At the PET-OMAD-S (machine-learned potential) level, Cd3B2Sn3C2 (P-6m2, #187) shows an elastic constant C44 of 25.03 GPa, a Poisson's ratio (Hill average) of 0.337, a longitudinal speed of sound in a polycrystal of 4.292 km/s, a transverse speed of sound in a polycrystal of 2.131 km/s and an elastic Debye temperature of 274.3 K.
According to MACE-MPA-0 (machine-learned potential), Cd6Se5Te (R3, #146) has an elastic constant C44 of 11.35 GPa.
At the EAM (force field) level, AgPd6Fe (P4/mmm, #123) shows an elastic constant C44 of 69.53 GPa, a Poisson's ratio (Hill average) of 0.377, a longitudinal speed of sound in a polycrystal of 4.646 km/s, a transverse speed of sound in a polycrystal of 2.062 km/s and an elastic Debye temperature of 283.4 K.
At the PET-OMat-S (machine-learned potential) level, Co3Au3O8 (R32) shows an elastic constant C44 of 37.90 GPa.
According to SevenNet-0 (machine-learned potential), GaScN2 (P3m1, #156) has an elastic constant C44 of 47.75 GPa.
At the MACE-MPA-0 (machine-learned potential) level, Zn4CdS5 (I-4m2, #119) shows an elastic constant C44 of 38.62 GPa.
At the PBE level, Fe (iron) (Fm-3m, #225) (remark: doubtful) shows an elastic constant C44 of 249.5 GPa, a Poisson's ratio (Hill average) of 0.246, a longitudinal speed of sound in a polycrystal of 7.655 km/s, a transverse speed of sound in a polycrystal of 4.440 km/s and an elastic Debye temperature of 674.2 K. When Fe (Im-3m) is measured, the Poisson's ratio is 0.29 (polycrystal, 295 K), the longitudinal speed of sound is 5957 m/s, or 5.957 km/s (293 K, soft iron), the transverse speed of sound is 3.23 km/s (polycrystal, 293 K) and the Debye temperature is 457 K (calorimetric, from low-temperature heat capacity).
At the PET-OMAD-S+D3(BJ) (machine-learned potential) level, HgGa2S4 (mercury thiogallate) (P-42m, #111) shows an elastic constant C44 of 28.30 GPa, a Poisson's ratio (Hill average) of 0.298, a longitudinal speed of sound in a polycrystal of 3.984 km/s, a transverse speed of sound in a polycrystal of 2.138 km/s and an elastic Debye temperature of 256.3 K.
According to SevenNet-l3i5 (machine-learned potential), Co8NbTa2Ti (P3m1, #156) has an elastic constant C44 of 39.95 GPa.
According to PET-OMat-S (machine-learned potential), Ba2AgAuBi2 (P-6m2) has an elastic constant C44 of 16.47 GPa, a Poisson's ratio (Hill average) of 0.259, a longitudinal speed of sound in a polycrystal of 2.713 km/s, a transverse speed of sound in a polycrystal of 1.548 km/s and an elastic Debye temperature of 157.9 K.
According to PET-OMAD-S+D3(BJ) (machine-learned potential), In2Ga3AlSb6 (P3m1) has an elastic constant C44 of 20.36 GPa, a Poisson's ratio (Hill average) of 0.301, a Vickers hardness (empirical estimate) of 3.513 GPa, a longitudinal speed of sound in a polycrystal of 3.816 km/s, a transverse speed of sound in a polycrystal of 2.037 km/s and an elastic Debye temperature of 219.2 K.
At the MACE-MPA-0 (machine-learned potential) level, VTaO4 (P-421m, #113) shows an elastic constant C44 of 84.08 GPa, a Poisson's ratio (Hill average) of 0.303, a longitudinal speed of sound in a polycrystal of 6.700 km/s, a transverse speed of sound in a polycrystal of 3.563 km/s and an elastic Debye temperature of 524.6 K.
At the MACE-MPA-0 (machine-learned potential) level, Hf2FeCuO6 (R3, #146) shows an elastic constant C44 of 31.09 GPa, a Poisson's ratio (Hill average) of 0.366, a longitudinal speed of sound in a polycrystal of 5.114 km/s, a transverse speed of sound in a polycrystal of 2.352 km/s and an elastic Debye temperature of 345.1 K.
At the EAM (force field) level, NiCoFe6 (P4/mmm, #123) shows an elastic constant C44 of 116.4 GPa, a Poisson's ratio (Hill average) of 0.320, a longitudinal speed of sound in a polycrystal of 5.686 km/s, a transverse speed of sound in a polycrystal of 2.926 km/s and an elastic Debye temperature of 430.9 K.
According to PET-OMat-S (machine-learned potential), Cu3AsSe3S (R3m) has an elastic constant C44 of 19.06 GPa, a Poisson's ratio (Hill average) of 0.238, a longitudinal speed of sound in a polycrystal of 3.204 km/s, a transverse speed of sound in a polycrystal of 1.879 km/s and an elastic Debye temperature of 226.8 K.
At the SevenNet-l3i5 (machine-learned potential) level, CrFeB2 (I41md) shows an elastic constant C44 of 141.8 GPa, a Poisson's ratio (Hill average) of 0.302, a longitudinal speed of sound in a polycrystal of 7.971 km/s, a transverse speed of sound in a polycrystal of 4.245 km/s and an elastic Debye temperature of 697.9 K.
At the MACE-MPA-0 (machine-learned potential) level, In3ScO6 (P-3m1, #164) shows an elastic constant C44 of 61.10 GPa, a Poisson's ratio (Hill average) of 0.347, a longitudinal speed of sound in a polycrystal of 6.021 km/s, a transverse speed of sound in a polycrystal of 2.911 km/s and an elastic Debye temperature of 407.2 K.
According to SevenNet-l3i5 (machine-learned potential), InAlO3 (R-3c) has an elastic constant C44 of 86.59 GPa, a Poisson's ratio (Hill average) of 0.341, a longitudinal speed of sound in a polycrystal of 6.406 km/s, a transverse speed of sound in a polycrystal of 3.148 km/s and an elastic Debye temperature of 484.2 K.
At the PET-OMAD-S (machine-learned potential) level, ZnPbSSe (R3m, #160) (remark: doubtful: the cell is unstable against strain in DFT) shows an elastic constant C44 of 27.16 GPa, a Poisson's ratio (Hill average) of 0.363, a longitudinal speed of sound in a polycrystal of 3.535 km/s, a transverse speed of sound in a polycrystal of 1.637 km/s and an elastic Debye temperature of 197.3 K.
At the MACE-MPA-0 (machine-learned potential) level, Al2Ga2N3As (R3m, #160) shows an elastic constant C44 of 44.94 GPa.
At the SevenNet-0 (machine-learned potential) level, Al4AgCoRu2 (R-3m, #166) shows an elastic constant C44 of 48.91 GPa, a Poisson's ratio (Hill average) of 0.366, a longitudinal speed of sound in a polycrystal of 5.645 km/s, a transverse speed of sound in a polycrystal of 2.598 km/s and an elastic Debye temperature of 364.2 K.
At the PET-MAD-S 1.6 (machine-learned potential) level, AlTi4C2Sb (P-6m2, #187) shows an elastic constant C44 of 94.03 GPa, a Poisson's ratio (Hill average) of 0.221, a longitudinal speed of sound in a polycrystal of 7.090 km/s, a transverse speed of sound in a polycrystal of 4.243 km/s and an elastic Debye temperature of 575.0 K.
At the PBEsol level, CSi5 (I-4m2, #119) shows an elastic constant C44 of 85.58 GPa.
According to MACE-MPA-0+D3(BJ) (machine-learned potential), Al2GaIn3N6 (P3m1, #156) has an elastic constant C44 of 43.48 GPa.
According to PBE, GaInAs2 (P3m1, #156) (remark: doubtful) has an elastic constant C44 of 25.12 GPa, a Poisson's ratio (Hill average) of 0.277, a Vickers hardness (empirical estimate) of 4.293 GPa, a longitudinal speed of sound in a polycrystal of 4.209 km/s, a transverse speed of sound in a polycrystal of 2.338 km/s and an elastic Debye temperature of 259.4 K.
According to PET-OMat-S (machine-learned potential), AgCo2Ir (P3m1, #156) has an elastic constant C44 of 44.63 GPa, a Poisson's ratio (Hill average) of 0.324, a longitudinal speed of sound in a polycrystal of 4.619 km/s, a transverse speed of sound in a polycrystal of 2.357 km/s and an elastic Debye temperature of 328.8 K.
At the PET-OMAD-S (machine-learned potential) level, WZ indium phosphide shows an elastic constant C44 of 26.19 GPa, a Poisson's ratio (Hill average) of 0.297, a Vickers hardness (empirical estimate) of 4.516 GPa, a longitudinal speed of sound in a polycrystal of 4.661 km/s, a transverse speed of sound in a polycrystal of 2.506 km/s and an elastic Debye temperature of 283.3 K. In experiments on InP (F-43m), the microindentation hardness is 4.3 GPa (300 K), the longitudinal speed of sound is 5.13 km/s and the Debye temperature is 425 K (quoted as acoustic-phonon Debye temperature, approximate). In experiments on InP (zincblende, F-43m), the Poisson's ratio is 0.369 (single crystal, 300 K, stress and transverse strain within {111} plane, from measured elastic constants, ultrasonic wave velocities) and the transverse speed of sound is 3.1 km/s (300 K).
According to PBE, LaN (lanthanum nitride) (Fm-3m, #225) (using the InN cell parameters) has an elastic constant C44 of 17.23 GPa and a Poisson's ratio (Hill average) of 0.420.
At the MACE-MPA-0 (machine-learned potential) level, Mg3SeTe2 (I-4m2) shows an elastic constant C44 of 18.70 GPa, a Poisson's ratio (Hill average) of 0.344, a longitudinal speed of sound in a polycrystal of 4.060 km/s, a transverse speed of sound in a polycrystal of 1.979 km/s and an elastic Debye temperature of 209.2 K.
At the PBEsol level, B2 HfRu (Pm-3m) shows an elastic constant C44 of 84.16 GPa, a Poisson's ratio (Hill average) of 0.291, a longitudinal speed of sound in a polycrystal of 4.997 km/s, a transverse speed of sound in a polycrystal of 2.714 km/s and an elastic Debye temperature of 354.0 K.
According to PET-OMat-S (machine-learned potential), ZrBrCl (P4/nmm) has an elastic constant C44 of 29.69 GPa.
At the SevenNet-l3i5+D3(BJ) (machine-learned potential) level, Mo4S7Se (P3m1, #156) shows an elastic constant C44 of 8.16 GPa and a Poisson's ratio (Hill average) of 0.315.